With r2SCAN, we obtain for TiFeNi2 (P4/mmm) a magnetization M of 0.47 μB/atom. With r2SCAN, we obtain for LiPdAs (P63/mmc) a formation energy from the elements of -0.56 eV per atom. With r2SCAN+rVV10, we obtain for HgTi4TaF4 (Cm) a formation energy from the elements of -1.95 eV per atom. With r2SCAN, we obtain for Ti2V3Ga (P63/mmc) a ρ of 5.94 g/cm^3, an energy above the convex hull of competing phases of 68 meV atom⁻¹, a cohesive energy per atom of 4.53 eV per atom and a total DOS at the Fermi energy of 1.29 per eV per atom. With r2SCAN, we obtain for V4O7(OH) (Pm) an incompressibility of 206 GPa. Calculations on MgPaF6 (I4/m) with r2SCAN yield a ρ of 4.29 g/cm^3, an energy above the convex hull of competing phases of 32 meV atom⁻¹ and a cohesive energy per atom of 5.66 eV per atom. Calculations on Tl3Cr(O2)4 (I-42m) with r2SCAN+U yield a ρ of 7.04 g/cm^3 and an energy above the convex hull of competing phases of 333 meV atom⁻¹. Calculations on Pa2Re (P6/mmm) with PBE yield a volume of 20.2 A^3/atom. With PBE, we obtain for Ho3Pd4Si4 (Immm) a volume of 17.8 A^3/atom. Calculations on Li2YScO4 (P4122) with r2SCAN yield a formation energy from the elements of -3.18 eV per atom. In the lab, Sr2CoWO6 (P21/c) shows an ordered moment of 2.35 μB (powder, for Co, 4 K, neutron diffraction). Calculations on Sr2CoWO6 (P-1) with r2SCAN+U yield a largest atomic magnetic moment of 2.63 μB, a saturation magnetization of 0.00 T and a lowest energy among non-FM spin configurations, referenced to FM of -1 meV per magnetic atom. With PBE, we obtain for TmPd2In (Fm-3m) a formation energy from the elements of -0.84 eV per atom. With r2SCAN, we obtain for AlAsO4 (I41md) a magnetization M of 0.00 μB/atom. With r2SCAN, we obtain for Mn2RhBe3 (P63/mmc) a largest atomic magnetic moment of 3.60 μB, a saturation magnetization of 0.00 T, a magnitude of the spin polarisation of the Fermi-level density of states of 0.0 % and a lowest energy among non-FM spin configurations, referenced to FM of -234 meV per magnetic atom. With r2SCAN+rVV10, we obtain for RbZn4P3 (P4/mmm) a formation energy from the elements of -0.40 eV per atom. Calculations on ThGa2 (I41/amd) with r2SCAN yield a ρ of 9.27 g/cm^3, an energy above the convex hull of competing phases of -102 meV atom⁻¹, a cohesive energy per atom of 4.61 eV per atom and a total DOS at the Fermi energy of 0.13 per eV per atom. Measurements on MnAs (hexagonal, P63/mmc) find a formation enthalpy of -57 kJ/mol (298 K). With r2SCAN, we obtain for MnAs (P63/mmc) a formation energy from the elements of -0.31 eV per atom. Calculations on Co2BeSi (Fm-3m) with r2SCAN yield a volume of 9.4 A^3/atom. With r2SCAN, we obtain for Ba2TiReO6 (P63mc) a formation energy from the elements of -2.83 eV per atom. Calculations on Co3Al3Cr2O12 (R3) with r2SCAN+U yield a volume of 8.8 A^3/atom. Calculations on Th3C16 (C2) (no spin) with r2SCAN+rVV10 yield a formation energy from the elements of -0.12 eV per atom. With r2SCAN, we obtain for Ba3SrZn2W2O12 (R3m) a magnetization M of 0.00 μB/atom. With HSE06+D3, we obtain for Al4O5Cl2 (Immm) a formation energy from the elements of -2.78 eV per atom. With r2SCAN, we obtain for Rb2PbThF8 (Pm) a magnetization M of 0.00 μB/atom.